IrSrGe$_3$ (I4mm), -0.75% uniaxial strain parallel to [110]
functional: DFT (PBEsol)
mean atomic volume: 19.9 A^3/atom

C$_{26}$H$_{18}$N$_4$Ni (Cmc2$_1$), at 1.5 gigapascals
functional: DFT (LDA)
mean atomic volume: 8.0 A^3/atom
observed: C26H18N4Ni (Cmc21) at ambient pressure: volume = 9.38 Å³/atom (150 K, diffraction)